With r2SCAN, we obtain for InAl3Sb4 [Pmm2] a volume of 30.8 Å³ per atom.

Calculations on K4TeSe [P4/mmm, #123] with HSE06 yield a theoretical band gap of 2.82 eV.

Calculations on PTeS [C2/m, #12] with PET-OMAD-S (machine-learned potential) yield a volume of 23.4 Å³ per atom.

With r2SCAN, we obtain for AuZr2Mg [P4mm, #99] a resistivity from phonons at 300 K (in the basal plane) of 21.88 μΩ cm, a resistivity from phonons at 300 K (along c) of 22.59 μΩ cm, an electron-phonon coupling constant λ of 0.295 and an electrons' mean free path at 300 K of 9.946 nm.

Calculations on zinc-blende mercuric selenide (-3% biaxial strain in the (111) plane, other dimensions held) with r2SCAN yield an energy relative to the unstrained cell of 20.38 meV/atom and a mean in-plane stress, positive in tension of -3.848 GPa.

With PBEsol, we obtain for Ba2OTe [P4/nmm] (+1.5% shear strain between [001] and [100]) (remark: without LO-TO splitting) a highest zone-center phonon frequency of 378 cm⁻¹.

Calculations on In3PTe2 [I4/mmm, #139] with MACE-MPA-0 (machine-learned potential) (remark: doubtful: it relaxed to a cell whose proportions differ from the given one's by over 8%) yield a shear modulus (Hill average) of 18.36 GPa, a Young's modulus (Hill average) of 47.20 GPa, an elastic constant C11 of 92.22 GPa, an elastic constant C12 of 44.16 GPa, an elastic constant C13 of 25.83 GPa and an elastic constant C33 of 28.58 GPa.

With HSE06+D3, we obtain for AgCuN2C2O2 [C2/m, #12] a theoretical band gap of 3.21 eV.

Calculations on Li2CsF3 [I4/mmm, #139] with G0W0+BSE yield a binding energy of the lowest direct exciton of 1.519 eV, an energy of the lowest bright exciton of 10.22 eV and a refractive index at 589 nm with excitons of 1.536.

With SOGGA, we obtain for Mg2BaLi2Si2 [R-3m, #166] a volume of 21.7 Å³ per atom. Measurements on it find a volume of 22.52 Å³/atom (293 K, diffraction).

With r2SCAN+D3(BJ), we obtain for Y2TeH4 [R-3m, #166] (remark: doubtful) a hole mass (harmonic mean over directions) of 0.154 m_e.

Calculations on GaAl3N2P2 [Cmm2, #35] with r2SCAN yield a density of 3.336 g/cm³, a mean distance to the nearest neighbour of 2.061 Å, a lattice constant a of 6.956 Å, a lattice constant b of 7.022 Å, a lattice constant c of 4.905 Å and a mean distance from P to its 4 nearest neighbours of 2.287 Å.

With HSE06, we obtain for AlB2N2P [I-4m2] (+3% uniaxial strain along [001]) a theoretical band gap of 2.20 eV.

Calculations on Ta2Ni4Al3Ge3 [I4/mmm] with LDA (remark: doubtful: it includes the strain energy of another functional's geometry) yield a formation energy of -0.34 eV per atom.

Calculations on ZnCu2GeTe4 [I-4, #82] (+1% uniaxial strain along [100]) with HISS+SOC yield a theoretical smallest direct gap of 0.965 eV, an energy relative to the unstrained cell of 0.416 meV/atom and a uniaxial stress, positive in tension of 0.494 GPa.

Calculations on Bi3Pd2Fe2Zr4Sb [C2, #5] with r2SCAN-L yield a theoretical smallest direct gap of 0.976 eV.